Computed values

formula	space group	system	experiment	method	remark	result
In2La2TeSe3	Pm	-	-	optPBE-vdW	-	E_f -1.35 eV per atom
AlGa4Sb5	Imm2	-	-	PET-OMat-S (machine-learned potential)	without LO-TO splitting	maximum zone-center phonon frequency (no LO-TO splitting) 308 cm-1
Cd2Ba	P6/mmm	-	-	DFT-PBEsol	-	V/N 30.5 Å3/atom
AlScPAs	R3m	-	-	DFT (LDA)	-	V/N 23.5 Å3/atom
MgSrO2	P4/nmm	-	-	DFT-HSE06	-	V/N 13.7 Å3/atom
Pb3MgO4	P-43m	-	-	DFT-r2SCAN	-	density ρ 7.794 g/cm3; mean distance to the closest neighbouring atom 2.171 Å; lattice constant a 5.328 Å; ⟨d⟩ from the Pb site to its 4 NNs 2.417 Å
Ag2SrS2	P-3m1	-	-	DFT-PBEsol	-	bulk elastic modulus 66 GPa
SnSb2O6	C2/c	-	-	DFT-r2SCAN	-	⟨d⟩ from the Sb site to its 6 NNs 2.007 Å
Ag3Co2	R-3m	-	-	PET-OMat-S (machine-learned potential)	-	V/N 15.2 Å3/atom
IrSr2Ge	R3m	-	-	DFT-HSE06	-	calculated bandgap 0.00 eV
Mg4STe3	R3m	-	-	vdW-DF-cx	-	V/N 31.5 Å3/atom
AlCuRh2	P4/mmm	-	-	DFT-r2SCAN	-	ρ_ph(300 K) in the ab plane 14.94 μΩ cm; c-axis ρ_e-ph at 300 K 12.28 μΩ cm; electron-phonon coupling parameter 0.268; average distance an electron travels between collisions at 300 K 7.336 nm
TlY2CsSe4	P-6m2	+0.5% uniaxial deformation along [0001]	-	MS-B86bl	-	calculated bandgap 2.02 eV
WScN3	P2_1/m	-	-	WC	-	calculated lowest direct bandgap 1.091 eV
IrRuMoMg	F-43m	-	-	DFT-r2SCAN	-	V/N 14.7 Å3/atom
K4H2ClBr	P2/m	2 GPa	-	GW (G0W0@r2SCAN)	-	calculated lowest direct bandgap 6.848 eV
Ca4RbP2As	P4/mmm	-	-	MS1	-	V/N 35.4 Å3/atom
AuNbTa	P4/nmm	-	-	AM05	-	D(E) averaged from about 0.2 eV below to about 0.2 eV above E_F 0.685 states/eV per atom
La4P3Sb	Cmmm	-	-	DFT-PBEsol	-	V/N 28.3 Å3/atom
MgBa2Si	Amm2	-	-	SevenNet-0 (machine-learned potential)	-	Voigt–Reuss–Hill shear modulus 10.94 GPa; E_VRH 28.88 GPa; ν_H 0.321; speed of sound (longitudinal, polycrystalline) 3.388 km s⁻¹; polycrystalline shear wave velocity 1.741 km s⁻¹; θ_D from elastic constants 173.2 K
Zn2Hg3CdS6	P3m1	-	-	DFT-PBEsol	doubtful: the gap is so narrow that the bands may be inverted	electron effective mass 0.04 m_0
VTiGe2Si2	F222	-	-	DFT-r2SCAN	-	bulk resistivity at room temperature 16.5 μΩ cm
SnHfS4	Pnc2	-	-	Hartree-Fock+SOC	-	V/N 23.1 Å3/atom
AlInSb2	R3m	+0.8% uniaxial deformation along [11-20]	-	DFT-PBEsol	-	calculated lowest direct bandgap 0.292 eV
wurtzite MgTe	-	-3% [11-20] uniaxial strain, lateral dimensions fixed	unstrained MgTe (β, wurtzite, P63mc): band gap 3.49 eV (direct)	DFT-HSE06	-	calculated lowest direct bandgap 3.347 eV; strain energy E_s 5.546 meV atom⁻¹; uniaxial stress σ (positive in tension) -1.761 GPa
GaBP2	R3m	+3% [1-100] uniaxial strain, lateral dimensions fixed	-	HSE03	-	calculated bandgap 0.94 eV
AlCoPtTi	F-43m	-	-	SCAN	not the ground state	V/N 13.7 Å3/atom
Ni2ScB2	C2/c	-	-	DFT-r2SCAN	-	density ρ 5.559 g/cm3; mean distance to the closest neighbouring atom 1.982 Å; lattice constant a 8.218 Å; b lattice parameter 4.853 Å; lattice constant c 6.838 Å; β angle of the conventional unit cell 126.3 deg
Bi4As2Se3S	Cm	-	-	PBEsol0	-	calculated bandgap 1.06 eV
Ga2InSc6S3	C2/m	-	-	DFT-PBEsol	-	D(E) averaged from about 0.4 eV below to about 0.4 eV above E_F 0.467 states/eV per atom; Voigt–Reuss–Hill shear modulus 46.53 GPa; E_VRH 118.4 GPa; highest Γ-point phonon frequency of the simulation cell 376.5 cm-1; enthalpy of mixing ΔH_mix from the R-3m end members Sc2InS and Sc2GaS 17.17 meV atom⁻¹; ν_H 0.272
rhombohedral LaGaO3	R-3c	+2.4% biaxial strain in the (0001) plane	unstrained LaGaO3 (Pnma): band gap 4.4 eV	HSE12s	-	calculated bandgap 5.34 eV
HfZrN2	I41/amd	-	-	DFT-r2SCAN	-	V/N 11.8 Å3/atom